Calculations on ZrNbTiN3 (P-3m1) with DFT (r2SCAN) yield an enthalpy of formation of -1.64 eV/atom.

Calculations on Ta3Nb2N5 (P-6m2) with DFT (PBEsol) yield an enthalpy of formation of -1.33 eV/atom.

With hybrid DFT (HSE06), we obtain for In3Al3P2Sb4 (P3m1) an average volume per atom of 28.9 Å³ per atom.

Calculations on Pt3TeS2Se3 (Cm) with vdW-DF-cx (remark: doubtful: it includes the strain energy of another functional's geometry) yield an enthalpy of formation of -0.40 eV/atom.

Experiment gives LaCo2P2 (I4/mmm) at ambient pressure a saturation moment per atom of 0.16 μB. With DFT (PBEsol), we obtain for ThCr2Si2-type LaCo2P2 (I4/mmm) (2 GPa) a magnetization M of 0.12 μB/atom.

Calculations on CsRb2Mg3H9 (R3m) with PET-OMAD-S+D3(BJ) (machine-learned potential) yield a B0 of 28 GPa.

Calculations on HfPdZn2 (F-43m) with DFT-LDA yield a density of electronic states g(E) within roughly 0.2 eV on either side of the Fermi level of 0.386 states/eV per atom, an average vF of 4.795 10⁵ m/s, a Voigt–Reuss–Hill shear modulus of 27.09 GPa, a Young's modulus (Voigt–Reuss–Hill average) of 76.85 GPa, an elastic tensor component C11 of 166.2 GPa and an elastic tensor component C12 of 152.4 GPa.

Calculations on AlCl3 (R-3) (4.5 GPa) with r2SCAN+D3(BJ) yield a minimum optical phonon frequency ω_min at the Γ point (imaginary modes negative) of 138.4 cm⁻¹.

With PET-OMAD-S+D3(BJ) (machine-learned potential), we obtain for Rb4HgSb2 (R-3m) (remark: without LO-TO splitting) a highest phonon wavenumber at q = 0 (without LO–TO splitting) of 198 cm⁻¹.

With DFT (PBEsol), we obtain for Pb4AsSbBr2 (P2/m) an enthalpy of formation of -0.40 eV/atom.

With DFT-LDA, we obtain for ZrNiAuAl (P-6m2) a density of electronic states g(E) within roughly 0.2 eV on either side of the Fermi level of 0.494 states/eV per atom.

Calculations on In5N4 (R-3m) with SevenNet-l3i5 (machine-learned potential) (remark: doubtful: it includes the strain energy of another functional's geometry) yield an enthalpy of formation of 0.30 eV/atom.

Calculations on Sr3Se2Te (P-3m1) with DFT (PBEsol) yield a low-frequency dielectric constant of 11.7.

Calculations on Nb3Se2Te4 (P3m1) with DFT-LDA yield an average volume per atom of 24.1 Å³ per atom.

Calculations on NaAsTe2 (R3m) with TPSS yield an average electron effective mass of 0.11 m0.

With DFT (PBEsol), we obtain for Sr4CaTe5 (I4/mmm) a directionally averaged hole effective mass (harmonic mean) of 0.325 m0, a Voigt–Reuss–Hill shear modulus of 22.37 GPa, a Young's modulus (Voigt–Reuss–Hill average) of 55.74 GPa, an elastic tensor component C11 of 64.69 GPa and an elastic tensor component C12 of 33.69 GPa.

With DFT (r2SCAN), we obtain for Sr2IrH5 (I4mm) (+1.2% uniaxial strain along [001]) an E_strain of 0.536 meV atom⁻¹ and a uniaxial tensile stress (negative in compression) of 1.031 GPa.

With DFT (r2SCAN), we obtain for Y2TeS (R3m) (remark: doubtful: the average over energy may be far from the value at the Fermi level itself, and can even change the other way) a density of electronic states g(E) within roughly 0.2 eV on either side of the Fermi level of 0.175 states/eV per atom.

With r2SCAN+D3(BJ), we obtain for SrCaW2O8 (I-4) an average volume per atom of 13.6 Å³ per atom.

With DFT (PBEsol), we obtain for Mg6AuZn (I4/mmm) an enthalpy of formation of -0.17 eV/atom.

Calculations on SrAcGaO4 (I4mm) with SevenNet-0+D3(BJ) (machine-learned potential) yield an average volume per atom of 13.7 Å³ per atom.

With MN12-SX, we obtain for SrAg2PbCl6 (R-3) (uniaxial strain ε = -0.75% along [1-100]) (remark: doubtful: the k-points may have missed a band edge, or a crossing of bands) a computed electronic band gap of 4.60 eV.

Calculations on Zn6S5O (Pm) with SevenNet-0 (machine-learned potential) (remark: without LO-TO splitting) yield a highest phonon wavenumber at q = 0 (without LO–TO splitting) of 378 cm⁻¹.

Experiment gives unstrained SrWO4 (I41/a) a highest zone-centre phonon of 921 cm⁻¹ (room-temperature Raman scattering). With DFT (PBEsol), we obtain for SrWO4 (I41/a) (with the lattice vectors of BaWO4) (remark: without LO-TO splitting) a highest phonon wavenumber at q = 0 (without LO–TO splitting) of 892 cm⁻¹.